Bi6Se2Te7 [#12] | r²SCAN+D3(BJ) | energy of formation: -0.29 eV/atom
BiSb3S3Te3 [#160] | LDA (remark: doubtful: it includes the strain energy of another functional's geometry) | energy of formation: -0.18 eV/atom
LiBF4 [#63] | PBEsol | energy of formation: -2.98 eV/atom; vs expt.: LiBF4 (P3121): formation enthalpy = -1838.4 kJ/mol (298 K)
Cu2AlSb [#31] | LDA (remark: doubtful: it includes the strain energy of another functional's geometry) | energy of formation: 0.00 eV/atom
Ni4In5Ga3 [#215] | MACE-MPA-0 (machine-learned potential) | energy of formation: -0.16 eV/atom
Mg4Hg4S5Se3 [R3m] | PBEsol | energy of formation: -0.74 eV/atom
Cs4GaNbCl12 [#166] | PBE (remark: doubtful: it includes the strain energy of another functional's geometry) | energy of formation: -1.64 eV/atom
Y3CH5 [P-62m] | SevenNet-l3i5 (machine-learned potential) | energy of formation: -0.26 eV/atom
Tb3Fe3Zn [Cmcm] | PBE | energy of formation: -0.06 eV/atom
MoCo3 [#187] | r2SCAN | energy of formation: 0.24 eV/atom; vs expt.: MoCo3 (P63/mmc): formation enthalpy = -21.2 kJ/mol (298 K, solid-electrolyte emf data)
RbB3C5 [#38] | LDA (remark: doubtful: it includes the strain energy of another functional's geometry) | energy of formation: 0.19 eV/atom
K2TaNbO6 [#38] | PBEsol | energy of formation: -2.70 eV/atom
AgO2 [Fd-3m] | MACE-MPA-0 (machine-learned potential) | energy of formation: 0.23 eV/atom
Al4Sb3P [#215] | LDA (remark: doubtful: it includes the strain energy of another functional's geometry) | energy of formation: -0.22 eV/atom
HfNb2TiO8 [#6] | r2SCAN | energy of formation: -3.19 eV/atom
TiCoNiSi6 [#156] | AM05 | energy of formation: -0.47 eV/atom
Pb2SnTiO6 [#99] | PBE | energy of formation: -1.83 eV/atom
In2GaAlS5O [#8] | r2SCAN | energy of formation: -1.00 eV/atom
TiHf2TaO8 [#3] | RPBE (remark: doubtful: it includes the strain energy of another functional's geometry) | energy of formation: -3.06 eV/atom
Sr3CaHF7 [#38] | PBE (remark: doubtful: it includes the strain energy of another functional's geometry) | energy of formation: -3.50 eV/atom
CsRb2Mn2F9 [#194] | PBE+U | energy of formation: -2.87 eV/atom
LaIrSi3 [#107] | r2SCAN (remark: doubtful: it includes the strain energy of another functional's geometry) | energy of formation: -0.89 eV/atom
Mn2SbAs [#187] | SevenNet-l3i5 (machine-learned potential) | energy of formation: -0.14 eV/atom
Ag2Ga2Se3Te [#156] | PBE+D3(BJ) | energy of formation: -0.05 eV/atom